Q: What does GGA-PBEsol give for the η-AuSn$_4$ (001) surface in Ccce, orthorhombic (9.8 Å thick layer) (remark: doubtful: it includes the strain energy of another functional's geometry)?
A: The surface formation energy is 0.7 J m⁻².

Q: What does r²SCAN give for the AgCu$_2$ (10$\bar{1}$0) surface in P$\bar{3}$m1, trigonal (11.7 Å thick layer)?
A: The surface formation energy is 1.1 J m⁻².

Q: What does GGA-PBE give for the zinc-blende ScN (110) surface (8.6 Å thick layer)?
A: The E$_{vac}$ − E$_{CBM}$ is 2.2 eV.

Task: estimate the AM05 result for the CoNiGeSi (010) surface in Pmn2$_1$, orthorhombic (5.3 Å thick layer).
Answer: mean density of states in a window of roughly ±0.2 eV centred on E$_F$ 1.059 states/eV per atom

Task: estimate the GGA-PBE result for the Mg$_3$Zn$_2$O$_5$ (001) surface in Immm, orthorhombic (22.7 Å thick layer).
Answer: E$_{vac}$ − E$_{CBM}$ 4.4 eV

Task: estimate the DFT-LDA result for the (110) surface of cubic BAs in F-43m (11.9 Å film).
Answer: calculated electronic band gap 0.2 eV
Experimentally, BAs (cubic, F-43m) has a band gap of 2.1 eV (single crystal, (110) face, approximate, interior of cleaved surface, p-type, possible tip-induced band bending, scanning tunnelling spectroscopy).

Task: estimate the r²SCAN result for a neutral silicon vacancy (V$_{\mathrm{Si}}$) (next to 5 Si, 3 Ta and 2 W) in TaW$_2$Si$_6$ in C2/m, monoclinic (cell size N$_{atoms}$ = 27).
Answer: mean density of states in a window of roughly ±0.4 eV centred on E$_F$ 0.317 states/eV per atom

Q: What does DFT-LDA give for the (0001) surface of hcp Ag in P63/mmc (4.7 Å film) (remark: doubtful: the k-mesh, or the interpolation on it, may be too coarse)?
A: The work function is 4.9 eV.
In experiments on Ag (Fm-3m), the work function is 4.26 eV (flagged relatively uncertain, photoemission).

Q: What does GGA-PBEsol give for the (001) surface of Pt2Mo-type VNi2 in Immm (11.3 Å film)?
A: The work function is 5.0 eV.

Task: estimate the WC result for a (001) thin film of PbSe (with a thickness of about 9 Å).
Answer: E$_{vac}$ − E$_{CBM}$ 3.8 eV

Task: estimate the PET-OMAD-S (machine-learned potential) result for TiPtSi2 in P21/m.
Answer: lowest zone-centre optic mode frequency (negative when imaginary) 102.2 cm^-1

Task: estimate the r2SCAN+D4 result for a (0001) film of Ga (about 12 Å thick).
Answer: work function 4.6 eV

Q: What does r²SCAN give for the CuPt-ordered InGaSb$_2$ (11$\bar{2}$0) surface in R3m, rhombohedral (9.1 Å thick layer)?
A: The E$_{vac}$ − E$_{CBM}$ is 3.9 eV.

Task: estimate the r²SCAN result for the neutral germanium self-interstitial (Ge$_{\mathrm{i}}$) in SnGe$_6$Si in P3m1, trigonal (cell size N$_{atoms}$ = 32).
Answer: largest displacement magnitude among host-lattice atoms 1.893 Å

Q: What does GGA-PBE give for the TiGeSi (100) surface in Fdd2, orthorhombic (3.7 Å thick layer)?
A: The mean density of states in a window of roughly ±0.2 eV centred on E$_F$ is 0.610 states/eV per atom.

Q: What does GGA-PBEsol give for the BaNi$_2$As$_2$ (010) surface in C2/m, monoclinic (8.4 Å thick layer)?
A: The calculated electronic band gap is 0.0 eV.
Experiment gives bulk BaNi2As2 (C2/m) a band gap of 0 eV (a metal, no gap).